First-principles data

[AM05] Pd9SnPb2 (space group P-3m1): enthalpy of formation = -0.34 eV atom⁻¹
[DFT (r2SCAN)] Ti5Nb (space group P2/m): volume = 17.4 Å3/atom
[DFT (r2SCAN)] Ru4Al3B2 (space group P4/mmm), neutral V_Al (next to 8 Ru), 36-atom supercell, referenced to the pure elements (remark: doubtful): formation energy E_f = 3.69 eV
[DFT-PBEsol] RhNiCu2 (space group C2/m) (remark: without LO-TO splitting): highest-frequency Γ mode without LO–TO splitting = 280 cm-1
[rVV10] MgPt3O8 (space group R-3m), neutral Pt_Mg, 48-atom host supercell: M_tot per cell = 0.000 μB, largest local magnetic moment (spin contribution) = 0.000 μB
[DFT-PBEsol] MgZr3Pt2PdIn2 (space group Amm2): compression modulus = 140 GPa
[hybrid DFT (HSE06)] WSi (space group P4/nmm): theoretical energy band gap = 0.00 eV
[BLYP+U] zinc blende cadmium(II) telluride, Gd_Cd, sublattice concentration 1/16 (remark: doubtful): M_tot per cell = 7.401 μB, largest local magnetic moment (spin contribution) = 6.975 μB
[DFT (r2SCAN)] ScTi7Ni4 (space group Imma), middle pair: mean density of states in a window of roughly ±0.4 eV centred on EF = 1.075 states/eV per atom, pair binding energy (negative = bound) = 0.053 eV
[HSE12s] Cu6Zn5Al (space group Cmmm), (010) surface, 18.9 Å film (remark: doubtful: it includes the strain energy of another functional's geometry): γ_surf = 1.19 J m-2
[DFT (r2SCAN)] Ga5Al2As4Sb3 (space group P1), neutral Sb_Ga (site 5 of 5), 42-atom supercell, referenced to the pure elements: formation energy E_f = 2.17 eV
[HSEsol] IrSe2 (space group Pnma): theoretical largest energy gap near the Fermi level = 0.800 eV, theoretical energy of the lowest unoccupied state relative to the highest occupied state = 0.800 eV; vs experimental value: band gap = 1.0 eV (powder, 300 K, optical absorption)
[DFT-PBEsol] LaPd2Sb2 (space group Cmme), Hf_La, sublattice concentration 1/6: energy of substitution = 3.34 eV
[HSEsol] YbNiGa (space group Pnma), (001) slab, film 7.3 angstroms in thickness: theoretical energy band gap = 0.00 eV
[DFT (r2SCAN)] orthorhombic copper germanium selenide: mean density of states in a window of roughly ±0.4 eV centred on EF = 0.171 states/eV per atom
[DFT-PBEsol] SrMg2InGe (space group I4mm), (100) slab, film 6.8 angstroms in thickness: γ_surf = 0.90 J m-2